Calculations on a nanosheet of FeCr₂InO₄Cl₄ with PBE (remark: not the ground state) yield a mean distance to the closest neighbouring atom of 2.152 Å, a z_max − z_min of the atomic positions of 5.325 Å, a lattice parameter a of 3.905 Å, a length of lattice vector b of 6.675 Å, a mean nearest-neighbour (NN) distance of chromium for a coordination number of 4 of 2.035 Å and a mean nearest-neighbour (NN) distance of iron for a coordination number of 4 of 2.034 Å.

With r2SCAN, we obtain for a (110) surface slab of Li (~10 Å thick, outermost Li replaced by Pb) a density of states within about 0.2 eV of the Fermi energy of 0.428 states/eV per atom.

With HSEsol, we obtain for the (112̄0) facet of magnesium zinc oxide MgZn₂O₃ in P3m1 (6.5 Å slab) a theoretical minimum direct energy gap of 3.371 eV. In experiments on MgZn2O3 (alloy, P63mc), the band gap is 3.99 eV (film, optical transmission).

With PET-OMat-S+D3(BJ) (machine-learned potential), we obtain for the (100) surface of LaAlO3 in I4/mcm (10.8 Å film) a surface energy σ of 1.6 J/m².

Calculations on V_{Se}⁰ (site 2 of 2) in ordered MoSSe₀.₅Te₀.₅ in P3m1 (relative to the pure elements, supercell of 36 atoms) with LDA (remark: doubtful: it includes the strain energy of another functional's geometry) yield an energy of formation of 3.2 eV.

With LDA, we obtain for the (101̄0) facet of wurtzite AlAs in P6₃mc (10.4 Å slab) a surface energy σ of 0.8 J/m².

With PBE, we obtain for MoNbW₂Ge₂Si₆ in Pm a density of states within about 0.4 eV of the Fermi energy of 0.234 states/eV per atom.

With PBEsol, we obtain for YRu2P2 in I4/mmm a volume per atom of 15 Å³ per atom.